We ran PBE on Cr at the Ti position (site 2 of 4) in C1 N5 Ti6 (P2/m) (1 in 12) and found that its lattice parameter a is 4.249 Å, its length of lattice vector b is 4.246 Å, its c-axis length is 6.725 Å, its mean dopant–neighbour distance over the 6 closest atoms is 2.106 Å and its relative change in volume per atom is -0.690 %. When Cd1 Pb1 (R-3m) is calculated with MACE-MPA-0 (machine-learned potential), the V/N is 28 Å^3/atom. When the (001) surface of AgReO4 (I41/a) (11.3 Å film) is calculated with HSE06@PBE, the ionization potential is 8.4 eV. When C3 Ge1 Si5 Sn1 (Cm) is calculated with MACE-MPA-0 (machine-learned potential), the E_form is 0.2 eV/atom. We ran MS2 on α-Si3N4 (P31c) (remark: doubtful: it includes the strain energy of another functional's geometry) and found that its E_form is -1.2 eV/atom. Experimentally, it has a formation enthalpy of -828.9 kJ/mol, or -1.227 eV/atom (α). When SrCu2Sb2 (P4/nmm) is calculated with PBEsol, the N(E) within ~0.2 eV of EF is 0.297 states/eV per atom. When a (100)-oriented surface of Au1 Ga1 (Pnma) (15.5 Å film) is calculated with PBE, the WF is 4.3 eV. When chalcopyrite CuGaSe2 (I-42d) is calculated with LDA, the lattice parameter a is 5.524 Å and the c-axis length is 11.00 Å. Measurements on it find a = 5.618, c = 11.01 Å (chalcopyrite, 298 K). We ran PBE on a (001)-oriented surface of rock-salt lanthanum monoantimonide (Fm-3m) (16.4 Å film) (remark: doubtful) and found that its N(E) within ~0.2 eV of EF is 0.105 states/eV per atom. When Ti3Co3GeSi2 (P31m) is calculated with r2SCAN, the lattice parameter a is 5.999 Å and the c-axis length is 3.757 Å. When a (001)-oriented surface of fcc copper (3.6 Å film) is calculated with PBEsol, the WF is 4.8 eV. As measured, the (001) surface of Cu (Fm-3m) has a work function of 4.6 eV (single crystal, (001) face). When a neutral P vacancy in La1 Li1 P2 Sn1 (Pmmm) (30-atom cell, from the pure elements) is calculated with AM05 (remark: doubtful: it includes the strain energy of another functional's geometry), the E_form is 1.1 eV. When a sheet of Ge3Sb6Se2STe9 is calculated with revTPSS (remark: doubtful), the conduction band minimum below the vacuum level is 4.7 eV. We ran LDA on the (100) surface of α-cristobalite SiO2 (P41212) (7.6 Å film) and found that its theoretical min. direct gap is 5.758 eV. Measurements on bulk SiO2 (P42/mnm) find an optical gap of 8.75 eV (single crystal, 290 K, optical absorption threshold). When argentic oxide (P4_2/mmc) is calculated with PBE, the lattice parameter a is 3.295 Å and the c-axis length is 5.557 Å. When a two-dimensional (2D) nanosheet of Mo1 Te4 W1 (Cm) (3 layers) is calculated with rev-vdW-DF2, the theoretical Eg is 0.8 eV. When Ba1 O6 Sn1 Sr1 Ti1 (Pmmm) is calculated with r2SCAN (remark: doubtful: it includes the strain energy of another functional's geometry), the E_form is -3.0 eV/atom. When N3 Ta1 W2 (P-6m2) is calculated with PBE, the lattice parameter a is 2.903 Å and the c-axis length is 8.685 Å. When P at the As position in As1 Ni2 Sb1 Zn2 (P4mm) (1 in 4) is calculated with PBEsol, the substitution energy E_sub is -0.1 eV. We ran LDA on the (001) surface of baddeleyite-type TiO2 (P21/c) (7.5 Å film) and found that its ionization potential is 8.0 eV. When TiO2 (P42/mnm) is measured, the ionisation energy is 7.36 eV (single crystal, (001) face, photoelectron spectroscopy). We ran PBEsol on a (010)-oriented surface of Sr2PbO4-type dicadmium stannate (5.0 Å film) and found that its ionization potential is 5.7 eV. When diamond (carbon) is calculated with HSE06@PBE, the theoretical Eg is 5.3 eV. In experiments on it, the band gap is 5.5 eV (diamond, bulk). When Si at the Sc position in a sheet of Cl1 Sc1 Te1 (under +1% of biaxial strain in its plane, 8.33% Si) is calculated with PBEsol (remark: doubtful), the ionization potential is 4.8 eV. When a neutral Cl vacancy (site 4 of 6) in Br3 Cl3 Ru2 (Pm) (32-atom cell, from the pure elements) is calculated with PBE+D3(BJ), the E_form is 2.5 eV.